First-principles data

sodium orthotitanate (Na₄TiO₄) [Cmcm] by r2SCAN meta-GGA -> density 2.70 g/cm³, energy above the convex hull of competing phases 49 meV/atom, cohesive energy of the solid 4.53 eV atom⁻¹
Al₃CuLa [I4mm] by r2SCAN meta-GGA -> net magnetization 0.00 Bohr magnetons per atom
Er2CO [R-3m] by r2SCAN meta-GGA -> formation energy per atom -2.03 eV atom⁻¹
BiInTe2 [R-3m], neutral In vacancy by r²SCAN+rVV10 -> net moment change per monovacancy (ΔM_vac) 0.00 μ_B
Ba₂O₈Ru₃ [C2/m] by r2SCAN meta-GGA -> net magnetization 0.00 Bohr magnetons per atom
NaNdPt4 [F-43m] by RPBE (remark: +0.15 eV on another face) -> RPBE adsorption energy of O -0.33 eV
CuAu-ordered In₀.₅Ga₀.₅Sb by derived from HSE06, and from the study of doping limits (r²SCAN+rVV10, against HSE06's band edges) -> energy difference between the n-type and p-type doping limits 1.68 eV
(112) AlCoFe₂ surface [Immm], sites: 1 by RPA, on RPBE's structures -> H adsorption energy (RPA) -0.55 eV
P₂S₈Zn₃ [P-4n2] by r²SCAN+rVV10 -> mean atomic volume 21.0 Å^3/atom; vs observed: volume = 21.31 Å³/atom (diffraction)
Hf6Fe16Si7 [Fm-3m], (100) surface by RPBE -> RPBE adsorption energy of H -0.66 eV, RPBE adsorption energy of S -3.70 eV, hydrogen adsorption energy minus sulfur adsorption energy calculated with the RPBE functional 3.04 eV
(2-11) Ag₁₆RuS₁₆Sn₇Te₈ surface [P1] by r²SCAN+rVV10 -> surface formation energy 0.39 J m-2
Co₃Mn₂Si [Cmmm] by r2SCAN meta-GGA -> RMS Fermi velocity v_F,rms 3.03 10⁵ m/s, a-axis plasma frequency 3.21 eV, ω_p (E ∥ b) 2.66 eV, ω_p (E ∥ c) 2.85 eV